Calculated properties

the RPA on formation and cohesion (on r2SCAN's orbitals) gives Ca2GePt6 in #12 a RPA-calculated E_form of -0.72 eV atom⁻¹ and a RPA atomization energy per atom of 5.22 eV atom⁻¹. r2SCAN gives the (21-34) surface of La3YO6 in R-3 a semilocal electron affinity χ = E_vac − EC of 0.42 eV and an ionization energy (IE) calculated with a semilocal XC functional of 4.72 eV. r2SCAN+rVV10 predicts that BeGeSb2 in #122 has an E_f of 0.02 eV atom⁻¹. r2SCAN predicts that CoGa2Hf6 in #189 (remark: the magnetic order is undecided) has a net spin moment of 0.04 Bohr magnetons per atom. r2SCAN predicts that FeNb3Se6(0001) surface in #182 has an Ead of H using r²SCAN of -0.06 eV, a r2SCAN-calculated adsorption energy E_ads for OH of -0.936 eV and a r²SCAN adsorption energy difference ΔE_H − ΔE_OH of 0.88 eV. r2SCAN gives YSi3 in Cmcm a minimum site-exchange energy of two unlike atoms of 2.29 eV. r2SCAN+rVV10 predicts that TeZn in #180 has an E_f of -0.39 eV atom⁻¹. Experiment gives TeZn (F-43m) a formation enthalpy of -119.2 kJ/mol (experimental value from handbooks). r2SCAN gives AsGeSe(001) surface in #52 (remark: on (001), next to Ge and Se) a kinetic barrier to dissociative adsorption of H2 gas with the r2SCAN meta-GGA of 1.936 eV, a DFT-r2SCAN energy of side-by-side H2 dissociation products of 1.31 eV and a transition-state energy ETS for dissociative adsorption of H2 (r²SCAN) of 1.94 eV. r2SCAN predicts that AlFeMn in #62 has a shear modulus of 72 GPa and a modulus of elasticity of 181 GPa. r2SCAN+rVV10 predicts that AgGaHg2S4 in #121 has a ρ_calc of 6.29 g/cc, an energy above the lowest-energy combination of other phases of 24 meV atom⁻¹ and a cohesive energy of the solid of 2.91 eV atom⁻¹. r2SCANh predicts that LN-type O3SnZn has a volume of 11.1 A^3/atom. HSE06 predicts that a neutral oxygen monovacancy in ilmenite-type GeMgO3 (O-rich regime) has a defect formation enthalpy ΔHf of 5.25 eV. r2SCAN gives a dilute Nb solute in Hf6C5N in C2/m an enthalpy of solution of Nb substituting for Hf of -1.20 eV, an E_sol(Nb_Hf) at the solubility limit of 0.13 eV and a change in supercell volume on replacing one hafnium atom with niobium of -2.7 Å^3. HSE06 predicts that CaMg2Sb2 in #164 has a computed band-gap energy of 1.34 eV. r2SCAN gives PdTl(20-21) surface in #194 a WF of 3.93 eV. r2SCAN+rVV10 predicts that PtSbTe in #61 has an E_surf for the lowest-energy termination of the most easily formed face of 0.37 J m⁻² and a work function Φ for the most stable facet and termination of 4.65 eV. vdW-DF-cx gives MoTaTe4(001) surface in #31 a surface energy γ of 0.25 J m⁻². r2SCAN+U gives Mg4NaO12V3 in #122 an E_f of -2.73 eV atom⁻¹. RPBE predicts that BiKPb(100) surface in #44 (remark: perhaps lowered by a distortion) has a surface energy γ of 0.15 J m⁻². r2SCAN predicts that AsLiO4Rb2 in #36 has a volume of 16.7 A^3/atom. When it is measured, the volume is 16.88 Å³/atom (diffraction). r2SCAN+rVV10 predicts that La5TcSn2 in Pnma has a volume of 31.4 A^3/atom. r2SCAN gives Ce2Zn17 in #166 a net spin moment of 0.00 Bohr magnetons per atom. r2SCAN gives Ag2BeSe4Si in #82 a shear modulus of 19 GPa and a modulus of elasticity of 52 GPa. HSE06 predicts that As2BiS4 in #1 has a computed band-gap energy of 1.84 eV. r2SCAN+rVV10 predicts that W2Zr in #227 has a computed band-gap energy of 0.00 eV. In experiments on it, the band gap is 0 eV (a metal, no gap). r2SCAN+rVV10 predicts that a neutral tellurium monovacancy in Ag2Ga2STe3 in #5 (Te-rich regime) has a defect formation enthalpy ΔHf of 2.21 eV. HSE06 predicts that CrO7P2Zn in #2 (remark: the magnetic order is undecided) has a maximum local magnetic moment of 3.11 μ_B, a spontaneous magnetization of 0.38 T and an E(lowest non-FM order) − E(FM) of -1 meV per magnetic atom. r2SCAN+rVV10 predicts that Ag2CdS4Si in #82 has a bulk modulus B of 65 GPa. r2SCAN gives a neutral scandium monovacancy in AgSc2Si2 in #127 (Sc-rich regime) a defect formation enthalpy ΔHf of 3.65 eV. r2SCAN gives scheelite SrWO4 in I41/a a shear modulus of 36 GPa and a modulus of elasticity of 92 GPa. r2SCAN predicts that interstitial B in ScHf3N2 in P-3m1 has a binding energy Eb of one inserted B atom of 1.31 eV, a ΔV_rel(B_i) of 4.4 Å^3 and a change in total magnetization of the cell upon insertion of one B atom of 0.86 μ_B. r2SCAN gives a neutral O vacancy in Ti3CO2 in Fddd a change in net spin moment caused by a single vacancy of 0.00 μ_B.